Crystal  Symmetry  Case  Method  Remark  Result  measured
MgAl2CSi  P3m1  under 3 GPa  LDA  -  volume per atom 14.3 Å^3/atom  -
LuBa2Cu3O6  P4/mmm  -2.4% equibiaxial strain in (001), other strain components zero  PBEsol  doubtful: the average over energy may be far from the value at the Fermi level itself, and can even change the other way  N(E) within ~0.4 eV of E_F 0.262 states/eV per atom  -
TaNb3Co12  Pmm2  -  LDA  -  N(E) within ~0.4 eV of E_F 1.118 states/eV per atom  -
FeHg2F6  P-3m1  -  PBE+U  -  volume per atom 16.6 Å^3/atom  -
ScGe2SbS5  -  two-dimensional (2D) nanosheet  PBE  doubtful: the result may have an error that comes from the set-up or the analysis  conduction-band effective mass 1.22 m_e  -
TiV2RuO6  R3  -  PBEsol  -  volume per atom 9.9 Å^3/atom  -
cadmium antimonide  Pmmm  -  r2SCAN  doubtful: it includes the strain energy of another functional's geometry  E_form 0.14 eV atom⁻¹  CdSb (Pbca): formation enthalpy -15.1 kJ/mol (298 K)
Au7Ag3Sn2Bi3  P3m1  under 1.5 GPa  PBE  -  relative volume variation -1.990 %  -
Na2CO3  C2/m  -  PBE  -  theoretical minimum direct band gap 3.895 eV  -
Ru5Cu2Al3  P2/m  at 15 GPa  PBE  -  N(E) within ~0.2 eV of E_F 0.956 states/eV per atom  -
vacancy-ordered double perovskite cesium hexachlorostannate  -  ε_biax = +1.5% in the (001) plane  PBEsol  -  strain energy E_s 0.672 meV/atom; avg. in-plane stress (+ = tension) 0.245 GPa  -
LaCo2B2  I4/mmm  +1.6% equibiaxial strain in (001), other strain components zero  r2SCAN  -  N(E) within ~0.2 eV of E_F 0.414 states/eV per atom; strain energy E_s 8.193 meV/atom; avg. in-plane stress (+ = tension) 6.069 GPa  -
B13Si2  R-3m  -  PET-OMAD-S (machine-learned potential)  -  lowest zone-center optical phonon frequency (negative if imaginary) -217.0 cm⁻¹  -
Si2CGe  Cm  -1.2% uniaxial strain along [100]  PBEsol  -  N(E) within ~0.4 eV of E_F 0.154 states/eV per atom; strain energy E_s 1.383 meV/atom; axial stress under uniaxial loading (tensile positive) -2.477 GPa  -
zinc-blende FeN  F-43m  -  LDA  doubtful  volume per atom 8.9 Å^3/atom  volume 9.99 Å³/atom (diffraction)
GaAl4P5  R3m  -  PET-OMat-S (machine-learned potential)  -  polycrystalline shear modulus in the Voigt-Reuss-Hill approximation 48.03 GPa; E_VRH 120.2 GPa; elastic tensor component C11 152.8 GPa; elastic tensor component C12 49.18 GPa; elastic tensor component C13 39.43 GPa; elastic tensor component C33 162.8 GPa  -
W4PI  P4mm  -  PET-OMAD-S (machine-learned potential)  doubtful: it includes the strain energy of another functional's geometry  E_form 0.21 eV atom⁻¹  -
ferric chloride  -  two-dimensional (2D) nanosheet  PBE  not the ground state  total magnetic moment per atom 1.25 μ_B/atom  -
cubic lead zirconate  -  -  HSEsol  -  theoretical minimum direct band gap 3.375 eV  -
zinc-blende mercury selenide  -  -  Stillinger-Weber (force field)  -  polycrystalline shear modulus in the Voigt-Reuss-Hill approximation 18.81 GPa; E_VRH 50.32 GPa; elastic tensor component C11 70.47 GPa; elastic tensor component C12 42.17 GPa; elastic tensor component C44 22.76 GPa; Poisson's ratio from the Hill-averaged bulk and shear moduli 0.338  shear modulus 14.8 GPa (isotropic average of measured elastic constants), C11 61 GPa (300 K), C12 43.1 GPa (single crystal, 298 K), C44 23.07 GPa (0 K, 10 MHz ultrasonic pulse-echo), Poisson's ratio 0.361 (isotropic average of measured elastic constants)
Cu2GaAlTe4  I-4  -  PBE+rVV10L  doubtful: it includes the strain energy of another functional's geometry  E_form -0.27 eV atom⁻¹  -
2H delafossite copper gallium oxide  -  ε_biax = -0.5% in the (11-20) plane  LDA  -  cell parameter a 2.934 Å; length of lattice vector c 11.26 Å; mass density 6.506 g/cc; mean nearest-neighbour (NN) spacing 1.853 Å; minimum first-shell distance around Ga 1.964 Å; distance from Ga to its farthest first-shell neighbor 1.973 Å  unstrained CuGaO2 (R-3m): density 6.034 g/cm³ (X-ray)
monoclinic copper germanium sulfide  -  -  PBE  -  cell parameter a 6.492 Å; b-axis lattice constant 11.31 Å; length of lattice vector c 6.535 Å; mass density 4.335 g/cc; mean nearest-neighbour (NN) spacing 2.275 Å; interaxial angle β in the conventional cell 109.2 °  a = 6.439, b = 11.307, c = 6.42 Å (polycrystal, powder XRD, on the paper's own axes), density 4.413 g/cm³ (monoclinic, calculated from X-ray cell)
NaLiSO  P3m1  under 20 GPa  PBE  -  volume per atom 12.1 Å^3/atom  -